DFT results

When rhombohedral Al3InO6 (#146) is calculated with DFT (PBEsol), the E_form is -2.68 eV per atom. When trigonal In2Ga3AuSb6 (#156) is calculated with DFT-LDA, the near-Fermi-level density of states (DOS, window half-width ≈ 0.4 eV) is 0.278 states/eV per atom. We ran DFT-LDA on trigonal In4Ga2P3Sb3 (#156) (remark: doubtful: it includes the strain energy of another functional's geometry) and found that its E_form is -0.08 eV per atom. We ran DFT (PBEsol) on Au2AgSn2 (P3m1) and found that its near-Fermi-level density of states (DOS, window half-width ≈ 0.2 eV) is 0.357 states/eV per atom. When monoclinic In4SeS3 (#6) is calculated with DFT (PBEsol), the E_form is -0.51 eV per atom. We ran SevenNet-l3i5 (machine-learned potential) on orthorhombic lanthanum orthotantalate (LaTaO4) (#65) and found that its E_form is -3.03 eV per atom. When tetragonal Sr3VRuO7 (#107) is calculated with r2SCAN meta-GGA, the magnetic moment per atom is 0.00 μB per atom. When InSc2N3 (P-3m1) (+1.6% biaxial strain in the (0001) plane) is calculated with SevenNet-0 (machine-learned potential), the E_strain is 6.606 meV/atom and the average in-plane stress (σxx + σyy)/2 (tensile > 0) is 5.498 GPa. We ran optB88-vdW on monoclinic PtPdTe4 (#12) (+0.8% biaxial strain in the (001) plane) and found that its near-Fermi-level density of states (DOS, window half-width ≈ 0.2 eV) is 0.453 states/eV per atom. We ran SevenNet-0 (machine-learned potential) on TiIrSi (Pnma) and found that its mean atomic volume is 14.7 A^3/atom. When tetragonal NiPtAg2Cu4 (#123) is calculated with DFT (PBE), the near-Fermi-level density of states (DOS, window half-width ≈ 0.4 eV) is 0.408 states/eV per atom. We ran DFT-LDA on CaMg2Bi2 (P-3m1) and found that its mean atomic volume is 28.7 A^3/atom. Experimentally, it has a volume of 29.57 Å³/atom (173 K, diffraction). When Hg2MoO4 (I4/mmm) is calculated with r2SCAN meta-GGA (remark: doubtful: it includes the strain energy of another functional's geometry), the E_form is -1.08 eV per atom. When L10 NiFe (+1% biaxial strain in the (001) plane) is calculated with EAM (force field), the mean atomic volume is 10.4 A^3/atom. In experiments on unstrained NiFe (P4/mmm), the volume is 11.49 Å³/atom (diffraction). We ran r²SCAN+rVV10 on IrCu (P4/mmm) and found that its mean atomic volume is 13.0 A^3/atom. When tetragonal BaAl4 (#139) (at 1 GPa) is calculated with r2SCAN meta-GGA, the volume change is -1.777 %.